Computed values

Within phonons at Γ and the response to a field (r2SCAN+rVV10), cubic Cd$_4$TeSe$_3$ [P$\bar{4}$3m, no. 215] (temperature: 300, carriers: electrons, doping: 18) is found to have a static permittivity, as AMSET was given it of 10.2 and a polar phonon's effective energy of 24 meV. tetragonal VTl$_2$F$_4$ [I4/mmm, no. 139] was studied in harmonic phonons (r2SCAN, with PBEsol+U's Born charges), where its highest phonon at Γ without the LO shift by r2SCAN equals 466 cm⁻¹, its lowest optical phonon at Γ (negative if imaginary) by r2SCAN equals 35 cm⁻¹, its top of the phonon spectrum by r2SCAN equals 506 cm⁻¹, its lowest phonon among the waves that double the cell (negative if imaginary) by r2SCAN equals -15 cm⁻¹ and its lowest frequency by r2SCAN among the optical phonons at the zone's centre and the waves that double the cell equals -15 cm⁻¹. orthorhombic Zn$_9$Pd$_2$Ca$_3$ [Immm, no. 71] was studied in DFT-r2SCAN, where its density equals 6.09 g/cm³, its energy above competing phases equals 19 meV/atom, its cohesive energy equals 2.38 eV/atom and its states at Fermi level equals 0.40 per eV per atom. The (22$\bar{1}$) surface plane of monoclinic ScKGe$_2$O$_6$ [C2/c, no. 15] was studied in DFT-r2SCAN, where its surface energy equals 0.84 J/m2. The (110) surface of B2 FeCo [Pm-3m] was studied in DFT-r2SCAN, where its surface energy equals 2.67 J/m2. trigonal Cd$_3$Te$_2$S [P3m1, no. 156] was studied in derived from AMSET without the carriers' screening of phonons (r2SCAN's bands fitted to HSE06's, with spin-orbit coupling), and from the phonons' Boltzmann equation (r2SCAN), where its peak figure of merit with electrons at 600 K for the lattice scaled from 300 K equals 0.131. DyAgO2 [R-3m] was studied in DFT-r2SCAN, where its density equals 7.62 g/cm³ and its energy above competing phases equals 1 meV/atom. Within AMSET without the carriers' screening of phonons (r2SCAN's bands fitted to HSE06's, with spin-orbit coupling), tetragonal Zn$_2$SiSe$_4$ [I$\bar{4}$, no. 82] (temperature: 600, bands: hse06, carriers: holes, doping: 19) is found to have a mobility of holes at 600 K by AMSET of 12 cm²/(V s), a mobility of holes at 600 K by AMSET along the second-best axis of 13 cm²/(V s), a share of polar phonons in the pure crystal's scattering of holes at 600 K of 94 %, a rate at which polar phonons scatter holes in the pure crystal at 600 K of 160.5 per ps, a mobility with 10¹⁹ holes per cm³ at 600 K by AMSET of 10 cm²/(V s) and a conductivity with 10¹⁹ holes per cm³ at 600 K by AMSET of 16 S/cm. monoclinic LuYO$_4$ [Cm, no. 8] was studied in DFT-r2SCAN, where its highest vibration at Γ, without the longitudinal shift equals 909 cm⁻¹, its strongest Raman line between 700 and 1400 cm⁻¹ equals 909 cm⁻¹, its scattering efficiency of the strongest Raman line between 700 and 1400 cm⁻¹ equals 538.3 10⁻⁹ per cm and steradian, its share of the strongest Raman line between 700 and 1400 cm⁻¹ in the spectrum's area equals 59 % and its scattering efficiency of all the Raman lines between 700 and 1400 cm⁻¹, longitudinal ones aside equals 538.3 10⁻⁹ per cm and steradian. orthorhombic perovskite NbSrO$_3$ was studied in r2SCAN, from the optical spectrum, where its plasma energy of the free electrons equals 4.66 eV. orthorhombic TaBiO$_4$ was studied in DFT-HSE06, where its computed least direct gap equals 4.47 eV. Experimentally, TaBiO4 (P-1) has a band gap of 2.77 eV (powder, UV-visible diffuse reflectance). Within DFT-r2SCAN, tetragonal AuRu$_2$Zr [P4/mmm, no. 123] is found to have a root-mean-square Fermi velocity of 4.84 10⁵ m/s, a plasma frequency along a of 5.92 eV, a plasma frequency along b of 5.92 eV and a plasma frequency along c of 5.13 eV.